Computed values

In3Al3P2Sb4 (P3m1); N12 (remark: without LO-TO splitting); ω_max(Γ) 431 1/cm
Hf2NbTe2 (I4/mmm); optB88-vdW (remark: without LO-TO splitting); ω_max(Γ) 223 1/cm
Pd3FeAg2 (P4/mmm); PBEsol (remark: doubtful: it relaxed to a cell whose proportions differ from the given one's by over 8%; without LO-TO splitting); ω_max(Γ) 258 1/cm
CrNi5 (Cmmm); HSE06 (remark: doubtful; without LO-TO splitting); ω_max(Γ) 305 1/cm
MgTl2S4 (R-3m), on the lattice of MgTl2Se4; rVV10 (remark: without LO-TO splitting); ω_max(Γ) 309 1/cm
BeGaAlTe4 (I-4), ε_biax = -0.8% in the (001) plane; HISS+SOC (remark: without LO-TO splitting); ω_max(Γ) 469 1/cm
SrHgIn2Ge (I4mm), ε_biax = -2.4% in the (110) plane; r²SCAN (remark: without LO-TO splitting); ω_max(Γ) 198 1/cm
fluorite-type BaF2, initial structure: fluorite; PBEsol (remark: without LO-TO splitting); ω_max(Γ) 241 1/cm; vs expt.: highest zone-centre phonon 240.9 cm⁻¹ (fluorite, single crystal, 300 K, Raman spectroscopy)
Cd4Zn4S7Se (P3m1); PET-OMat-S (machine-learned potential) (remark: without LO-TO splitting); ω_max(Γ) 319 1/cm
SnSTe (C2/m), ε_biax = -0.8% in the (100) plane; r²SCAN+rVV10 (remark: without LO-TO splitting); ω_max(Γ) 291 1/cm
Ag2GaBO4 (I-4), (001) in-plane biaxial strain of +1.5%, no out-of-plane cell relaxation; MACE-MPA-0+D3(BJ) (machine-learned potential) (remark: without LO-TO splitting); ω_max(Γ) 814 1/cm
InGa5Te3Se3 (Cm), +1% uniaxial strain along [010]; PET-OMAD-S+D3(BJ) (machine-learned potential) (remark: without LO-TO splitting); ω_max(Γ) 287 1/cm